First-principles data

rSCAN run on cotunnite-type thorium disulfide, (0 0 1) slab, film thickness 12.8 Å finished: electron affinity χ = 3.49 eV
r2SCAN meta-GGA run on orthorhombic LaPt2GeSi (space group Pmm2), (0 1 0) slab, film thickness 15.1 Å finished: density of states within about 0.2 eV of the Fermi energy = 0.460 states/eV per atom
DFT (PBEsol) run on hafnium, slab cut parallel to the (10-10) plane, thickness ≈ 11 Å finished: work function Φ = 3.51 eV
LDA+U run on tetragonal WO3 (space group P4/ncc), V substituting for W, 1 in 8 (remark: doubtful) finished: M_tot per cell = 0.328 μ_B, max. atomic spin moment ms = 0.052 μ_B
DFT-LDA run on CoNiSi2 (space group Pmn21), (010) surface, 15.4 Å film finished: work function Φ = 5.11 eV
DFT (PBEsol) run on monoclinic GeSi5C5Sn (space group Cm), In(Si) defect (next to 3 C), 1-in-15 replacement finished: cell parameter a = 5.726 Å, lattice constant b = 9.968 Å, unit-cell parameter c = 5.798 Å, ⟨d⟩ from the doped site to its 3 NNs = 2.162 Å, relative change in volume per atom = 2.143 %
DFT (PBEsol) run on HfGa2-type TiAl2, (0 0 1) slab, film thickness 6.0 Å finished: work function Φ = 4.32 eV
DFT-LDA run on trigonal W3MoSe4Te4 (space group P3m1), Br(Se) defect (site 3 of 4), 1-in-12 replacement (remark: doubtful) finished: M_tot per cell = 0.320 μ_B, max. atomic spin moment ms = 0.061 μ_B
DFT (PBEsol) run on orthorhombic Ti2CoNiSi2 (space group Pmn2_1) finished: density of states within about 0.4 eV of the Fermi energy = 0.709 states/eV per atom
r2SCAN+D3(BJ) run on Al2Ga6Te3Se3S2 (space group Pm) finished: Ga–neighbour distance averaged over the 4 closest atoms = 2.491 Å, Al–neighbour distance averaged over the 4 closest atoms = 2.505 Å
PBE0@PBE run on β-gallium(II) sulfide (space group P6_3/mmc), freestanding sheet, layer count 1 finished: calculated VBM–CBM gap = 4.02 eV; vs experimental value: GaS (beta-GaS, hexagonal layered, P63/mmc): band gap = 2.44 eV (few layers, 10.3 nm, spectroscopic imaging ellipsometry)
DFT (PBEsol) run on ZrTiN2 (space group R-3m), Hf substituting for Zr, 25% Hf finished: cell parameter a = 3.100 Å, unit-cell parameter c = 30.29 Å, ⟨d⟩ from the doped site to its 6 NNs = 2.210 Å, relative change in volume per atom = -0.406 %
DFT (PBE) run on B31 rhodium germanide, (1 0 0) slab, film thickness 11.3 Å (remark: doubtful: it includes the strain energy of another functional's geometry) finished: specific surface energy = 1.94 J/m2
HSEsol run on rhombohedral PbSnSeTe (space group R3m), (11-20) slab, film thickness 6.6 Å finished: calculated VBM–CBM gap = 0.65 eV
WC run on fluorite-type Al2Cu (space group Fm-3m), (111) surface, 13.2 Å film finished: density of states within about 0.2 eV of the Fermi energy = 0.401 states/eV per atom
DFT (PBE) run on cubic dititanium carbide finished: density of states within about 0.4 eV of the Fermi energy = 0.549 states/eV per atom